{"compound": "orthorhombic Hf4ZrN6", "space_group": "Cmcm", "method": "r²SCAN", "atomic volume [Å^3/atom]": 11.9}
{"compound": "orthorhombic V2Ni", "space_group": "Fmmm", "method": "r²SCAN", "atomic volume [Å^3/atom]": 12.1}
{"compound": "trigonal RaV2F6", "space_group": "P-31m", "method": "r2SCAN+U", "atomic volume [Å^3/atom]": 16.9}
{"compound": "monoclinic C4H14Cl2N2OV", "space_group": "C2/c", "experiment": "volume 10.23 Å³/atom (180 K, diffraction)", "method": "r2SCAN+rVV10", "atomic volume [Å^3/atom]": 9.7}
{"compound": "CaAl", "space_group": "Cmcm", "method": "r²SCAN", "atomic volume [Å^3/atom]": 25.8}
{"compound": "NaCo(CO3)(PO4)", "space_group": "P21", "method": "r2SCAN+U", "atomic volume [Å^3/atom]": 12.4}
{"compound": "tetragonal BaZn11", "space_group": "I41/amd", "method": "r²SCAN", "atomic volume [Å^3/atom]": 16.5}
{"compound": "orthorhombic La2FePtSi4", "space_group": "Amm2", "method": "r²SCAN", "atomic volume [Å^3/atom]": 19.1}
{"compound": "trigonal BaFePuO6", "space_group": "P-31c", "method": "r2SCAN+U", "atomic volume [Å^3/atom]": 16.0}
{"compound": "monoclinic Zr3Zn4In2", "space_group": "C2/m", "method": "r²SCAN", "atomic volume [Å^3/atom]": 18.7}
{"compound": "cubic Cr4PtGa17", "space_group": "F-43m", "method": "r²SCAN", "atomic volume [Å^3/atom]": 16.5}
{"compound": "B2 TiIr", "experiment": "TiIr (P4/mmm): volume 14.74 Å³/atom (diffraction)", "method": "r²SCAN", "atomic volume [Å^3/atom]": 15.0}
{"compound": "rhombohedral PbSb2Po4", "space_group": "R-3m", "method": "r2SCAN+rVV10", "atomic volume [Å^3/atom]": 34.9}
{"compound": "rhombohedral Ca3AgZn8", "space_group": "R3m", "method": "r²SCAN", "atomic volume [Å^3/atom]": 18.3}
{"compound": "orthorhombic SrCuCmS3", "space_group": "Cmcm", "method": "r²SCAN", "atomic volume [Å^3/atom]": 22.5}
{"compound": "rhombohedral NaOsO3", "space_group": "R3", "method": "r²SCAN", "atomic volume [Å^3/atom]": 17.1}
{"compound": "ordered inverse spinel MgGa2O4", "space_group": "P4122", "method": "r²SCAN", "atomic volume [Å^3/atom]": 10.1}
{"compound": "monoclinic Sc6O5", "space_group": "C2/m", "method": "r²SCAN", "atomic volume [Å^3/atom]": 12.1}
{"compound": "Sr6IrAu2", "space_group": "Pnnm", "method": "r²SCAN", "atomic volume [Å^3/atom]": 40.3}
{"compound": "monoclinic Rb2U3S6", "space_group": "C2/m", "method": "r2SCAN+rVV10", "atomic volume [Å^3/atom]": 30.6}
{"compound": "tetragonal Zr5Al3", "space_group": "I4/mcm", "method": "r²SCAN", "atomic volume [Å^3/atom]": 20.7}
{"compound": "monoclinic Ca2GeAs2", "space_group": "P21/c", "method": "r²SCAN", "atomic volume [Å^3/atom]": 24.4}
{"compound": "orthorhombic La2In3Bi3", "space_group": "Pmmm", "method": "r2SCAN+rVV10", "atomic volume [Å^3/atom]": 28.9}
{"compound": "CeMn2GeN", "space_group": "Cmcm", "method": "r²SCAN", "atomic volume [Å^3/atom]": 16.2}